Electron-phonon coupling: calculated and measured

LaIn3 (Pm-3m)
- calculated, r2SCAN meta-GGA: 0.58
- calculated, linear response in PBEsol: 0.48
- calculated, linear response in r2SCAN: 0.58
- calculated, DFT (PBEsol): 0.475
- measured: 0.44 (by McMillan's formula, from Tc and heat capacity)

PdGa5 (I4/mcm)
- calculated, r2SCAN meta-GGA: 0.5
- measured: 0.49 (single crystal, by McMillan's formula, inverted McMillan formula)

fcc Au
- calculated, PBEsol with spin–orbit coupling: 0.19
- calculated, r2SCAN meta-GGA: 0.21
- calculated, DFT (PBEsol): 0.166
- calculated, Eliashberg theory (on r2SCAN's linear response, with PBEsol's spin-orbit correction): 0.23
- measured: 0.13 (femtosecond pump-probe reflectivity)

body-centered cubic Ta
- calculated, PBEsol with spin–orbit coupling: 0.95
- calculated, r2SCAN meta-GGA: 1.017
- calculated, DFT (PBEsol): 0.947
- calculated, Eliashberg theory (on r2SCAN's linear response, with PBEsol's spin-orbit correction): 1.02
- measured: 0.67 (by McMillan's formula, inverted McMillan formula from Tc and the Debye temperature)

CaC6 (R-3m)
- calculated, DFT (PBEsol): 0.796
- calculated, linear response in r2SCAN: 0.85
- calculated, r2SCAN meta-GGA: 0.85
- calculated, linear response in PBEsol: 0.8
- measured: 0.71 (by McMillan's formula, McMillan formula)
- measured: 0.6 (by McMillan's formula, McMillan formula)
- measured: 0.7 (specific heat)

Ru7B3 (P63mc)
- calculated, r2SCAN meta-GGA: 0.95
- calculated, linear response in PBEsol: 1.03
- calculated, linear response in r2SCAN: 0.95
- measured: 0.48 (hexagonal Ru7B3, ceramic, by McMillan's formula, specific heat and Tc)

Heusler LiPd2Si
- calculated, linear response in PBEsol: 0.48
- measured: 0.49 (full Heusler L21, ceramic, by McMillan's formula, heat capacity with McMillan formula)